Computed values

| formula | space group | case | measured | method | remark | result |
|---|---|---|---|---|---|---|
| Ca2 Ni2 Zn1(100) | No. 71 | 6.1-Å-thick slab | - | HSE06 | doubtful | WF 3.24 eV |
| Fe3 Ni4(110) | No. 71 | 10.1-Å-thick slab | - | LDA | - | WF 4.91 eV |
| Al3 Pt2 Y1 | No. 164 | Al-site Zn, 1 out of 27 | - | HISS | - | density of states within about 0.4 eV of the Fermi energy 0.288 states/eV per atom |
| Cu3 Ru1 Y4(110) | No. 123 | 12.0-Å-thick slab | - | LDA | doubtful: it includes the strain energy of another functional's geometry | surface energy σ 1.54 J/m2 |
| VPd2NiGe2 | P21/m | (100) surface, 12.4 Å film | - | HSEsol | - | density of states within about 0.2 eV of the Fermi energy 0.424 states/eV per atom |
| Mg1 O1 | No. 225 | Mg-site Nb, dopant: Nb, 3.7% | - | MGGAC | - | net spin magnetisation per cell 3.005 μ_B; maximum local spin moment 2.126 μ_B |
| Bi1 Mg5 | No. 189 | - | - | r2SCAN | - | volume per atom 23.8 A^3/atom |
| Ba1 Cu1 Si1 | No. 198 | neutral Si-on-Cu antisite defect, 24-atom supercell | - | SCAN+rVV10 | - | density of states within about 0.4 eV of the Fermi energy 0.511 states/eV per atom |
| Cs2TlAs | Amm2 | - | - | PBEsol | - | Voigt–Reuss–Hill shear modulus 4.54 GPa; Hill-averaged Young's modulus 12.30 GPa; polycrystalline Poisson's ratio ν (Hill average) 0.355; polycrystalline longitudinal elastic wave velocity vl 1.944 km s⁻¹; transverse sound velocity vt of the polycrystalline aggregate 0.922 km s⁻¹ |
| TiPdTe4 | P-3m1 | Zr substituting for Ti, 1 in 4 | - | HSE06 | - | density of states within about 0.4 eV of the Fermi energy 0.380 states/eV per atom |
| Cs2Li3GaO4 | Ibam | Se substituting for O, 1 in 16 | - | LDA | - | calculated largest eigenvalue gap in the neighborhood of the Fermi level 3.125 eV; calculated energy gap between occupied and unoccupied states 3.125 eV |
| BaCu2Sb2Se6 | P-1 | neutral Cu vacancy, 33-atom cell | - | r2SCAN | - | average outward relaxation of the first-neighbor shell around the defect 0.639 angstrom; largest displacement of a host atom 1.354 angstrom |
| Ti4InGeC2 | P-6m2 | - | - | PBEsol | - | density of states within about 0.2 eV of the Fermi energy 0.397 states/eV per atom; Voigt–Reuss–Hill shear modulus 111.0 GPa; Hill-averaged Young's modulus 267.9 GPa; c11 307.0 GPa; c12 81.45 GPa; c13 76.51 GPa |
| Al1 Os1(110) | No. 221 | 12.7-Å-thick slab | - | PBEsol | - | surface energy σ 2.76 J/m2 |
| V2Ru | Cmcm | - | - | SevenNet-0 (machine-learned potential) | - | volume per atom 13.6 A^3/atom |
| H6 Li2 Pt1(111) | No. 225 | 15.3-Å-thick slab | - | TASK | - | ionisation energy 6.62 eV |
| CaSn2 | R-3m | (11-20) surface, 8.8 Å film | - | r2SCAN | - | average nearest-neighbor distance ⟨dNN⟩ 2.984 angstrom; slab thickness d between the centres of the outermost atoms 6.591 angstrom; shortest interatomic distance d_min 2.850 angstrom |
| Al2 Ni1 Pt1 | - | (110) film, around 8 angstroms thick, outermost aluminum swapped out for iron | - | PBEsol | - | calculated energy band gap 0.00 eV |
| Ge5 Te6 | No. 12 | neutral Te vacancy (site 2 of 3), supercell size: 33 atoms, chemical potential limit: Ge-rich | - | rVV10 | - | defect formation enthalpy ΔHf 0.32 eV |
| Be1 Cl4 Cu2 | No. 121 | neutral Cl vacancy, 35-atom supercell | - | CAM-B3LYP | - | calculated energy gap between occupied and unoccupied states 4.022 eV; net spin magnetisation per cell 1 μ_B; maximum local spin moment 0.173 μ_B |
| Heusler TiCo2Al | - | - | ordered moment 0.35 μB (for Co) | LDA | - | density of states within about 0.2 eV of the Fermi energy 0.696 states/eV per atom; average Fermi velocity 2.610 10⁵ m/s; spin polarization ratio near the Fermi energy 27.99 %; maximum local spin moment 0.440 μ_B |
| C2 Si1 Zr1 | No. 8 | - | - | PBEsol | - | calculated energy band gap 0.00 eV |
| Ag3 Au1 Sb4 Sn4 | No. 215 | - | - | MACE-MPA-0 (machine-learned potential) | - | enthalpy of formation 0.02 eV per atom |
| Pd2 Pt4 V1(110) | No. 12 | 10.5-Å-thick slab | - | rev-vdW-DF2 | - | density of states within about 0.2 eV of the Fermi energy 0.923 states/eV per atom |
| P1 Pd1 Sr1 | No. 194 | - | - | PET-MAD-S 1.6 (machine-learned potential) | - | min. optical phonon freq. at Γ (imag. as negative) 70.77 cm⁻¹ |
| Ag2 Al9 Ti1 | No. 123 | neutral Al vacancy (site 2 of 4), 48-atom supercell | - | r2SCAN+D3(BJ) | - | density of states within about 0.4 eV of the Fermi energy 0.397 states/eV per atom |
| Cd3Zn3S4Se2 | C2 | - | - | rev-vdW-DF2 | doubtful: it includes the strain energy of another functional's geometry | enthalpy of formation -0.72 eV per atom |
| Al1 Ge4 La2 Zn3 | No. 115 | - | - | PBEsol | - | K0 79 GPa |
| Mo1 Se1 Te1 | No. 44 | sheet, layer number N = 1 | - | rVV10 | - | ionisation energy 5.15 eV |
| AgGaTe2 | I-42d | Fe substituting for Ag, 1 in 8 | - | r2SCAN | - | lattice constant a 6.322 angstrom; lattice constant c 12.17 angstrom; avg. dopant–NN distance (4 neighbors) 2.646 angstrom; relative change in mean atomic volume -0.997 % |
| chalcopyrite ZnSiP2 | - | Si-site Pt, 1 out of 10 | undoped ZnSiP2 (chalcopyrite, I-42d): band gap 2.07 eV | HSEsol | - | calculated largest eigenvalue gap in the neighborhood of the Fermi level 0.763 eV; calculated energy gap between occupied and unoccupied states 0.575 eV |
| Ca1 Mg1 Y1 Zn1(110) | No. 99 | 12.6-Å-thick slab | - | HSE12s | - | calculated energy band gap 0.00 eV |